1. Mg2HfBiO6 (space group R3), +2.4% biaxial strain in the (0001) plane: r2SCAN N(E) within ~0.2 eV of E_F 0.486 states/eV per atom, mean in-plane normal stress in the tension-positive convention 7.057 GPa
2. cubic CaZn (space group Pm-3m): PBEsol elastic stiffness c44 32.77 GPa, ν_VRH 0.235, polycrystalline longitudinal sound velocity 4.347 km s⁻¹, aggregate shear-wave velocity V_S 2.558 km s⁻¹, Debye temperature from elastic constants 294.4 K
3. B20 manganese monogermanide, uniaxial strain ε = +1.5% along [001]: HSE06 calculated energy band gap 0.00 eV; vs expt.: unstrained MnGe (P213): band gap 0 eV (a metal, no gap)
4. hexagonal niobium carbide (space group P63/mmc): MEAM (force field) compression modulus 335 GPa; vs expt.: NbC (Fm-3m): bulk modulus 296 GPa
5. rhombohedral LaAu (space group R-3m): PET-OMat-S (machine-learned potential) (remark: doubtful: it relaxed to a cell whose proportions differ from the given one's by over 8%) E_form -0.74 eV atom⁻¹
6. rhombohedral Ca4As2ClI (space group R-3m): r2SCAN direction-averaged hole mass m_h (harmonic mean) 0.657 m₀
7. BaSn2O3 (space group C2/c), at 0.5 GPa: HSE06 V/N 20.7 Å³ per atom
8. KInI3 (space group R-3): LDA Hill-averaged shear modulus G_H 3.91 GPa, Hill Young's modulus E_H 10.96 GPa, elastic stiffness c11 28.13 GPa, elastic stiffness c12 16.39 GPa, elastic stiffness c13 16.36 GPa
9. triclinic CuScBrI3 (space group P1): HSE06 calculated energy band gap 3.56 eV
10. triclinic MnGa2S2Se2 (space group P1): r2SCAN compression modulus 42 GPa
11. MnCo2Al (space group Fm-3m), +1.6% biaxial strain in the (110) plane: PBEsol N(E) within ~0.2 eV of E_F 0.552 states/eV per atom, average electron speed at the Fermi level 1.520 10⁵ m/s, largest local magnetic moment (spin contribution) 2.639 μB, strain energy 7.495 meV atom⁻¹, mean in-plane normal stress in the tension-positive convention 6.535 GPa
12. Nb4Mn4As7 (space group Fmm2): PBE V/N 15.1 Å³ per atom
13. hexagonal Ti4AlSn (space group P-6m2): r2SCAN E_form -0.36 eV atom⁻¹
14. tetragonal Ti5MoRu4 (space group P4/mmm): r2SCAN+rVV10 N(E) within ~0.2 eV of E_F 0.487 states/eV per atom
15. rhombohedral Cs3Rb2CuBiSb (space group R3m): BEEF-vdW V/N 47.0 Å³ per atom
16. hexagonal CaZnPH (space group P63mc): DD-RSH-CAM calculated lowest direct bandgap 3.084 eV